First-principles data

Compound, Symmetry, Case, experimental value, Method, Result
rhombohedral Ru4SnSi3, "R3, rhombohedral", -, -, PET-OMAD-S (machine-learned potential), G_VRH 86.54 GPa; Young's modulus (Voigt–Reuss–Hill average) 225.8 GPa; elastic modulus C11 321.0 GPa; elastic modulus C12 143.6 GPa; elastic modulus C13 123.8 GPa; elastic modulus C33 312.6 GPa
cubic CoSi, "F-43m, cubic", -, CoSi (P213): formation enthalpy -100.42 kJ/mol, DFT (PBE), formation enthalpy 0.47 eV atom⁻¹
CaF2, Fm-3m, -, electronic permittivity 2.06, DFT (PBEsol), frequency of the lowest Γ-point optical mode (negative values denote imaginary frequencies) 249.0 1/cm; average high-frequency dielectric constant 2.324
rhombohedral In2SeS, "R3m, rhombohedral", -, -, SevenNet-l3i5+D3(BJ) (machine-learned potential), elastic modulus C44 8.03 GPa; Poisson's ratio (Voigt–Reuss–Hill average) 0.328
cubic ZrO2, -, -, -, DFT (PBEsol), me* 0.79 mₑ
rhombohedral SnGe4STe4, "R3m, rhombohedral", -, -, DFT-LDA, atomic volume 25.8 Å3/atom
monoclinic Cd6Se5Te, "Cm, monoclinic", -, -, DFT (r2SCAN), atomic volume 29.9 Å3/atom
hexagonal TaInSe2, "P-6m2, hexagonal", -, -, optB88-vdW, atomic volume 24.5 Å3/atom
tetragonal PbAl2ZrO6, "P4/mmm, tetragonal", -, -, DFT (PBEsol), formation enthalpy -2.60 eV atom⁻¹
monoclinic Si4CGe3, "Pm, monoclinic", "ε_[001] = +3.6%, uniaxial", -, PET-MAD-S 1.6 (machine-learned potential), atomic volume 18.9 Å3/atom
orthorhombic CoFePtNi, "Pmmm, orthorhombic", -, "Fe0.25Co0.25Ni0.25Pt0.25 (alloy, Fm-3m): saturation moment per atom 1.464 μB (magnetization isotherm at 50 K)", DFT (PBE), net magnetization 1.38 μB per atom
rhombohedral Cu2PI, "R-3m, rhombohedral", -, -, DFT (PBEsol), atomic volume 17.4 Å3/atom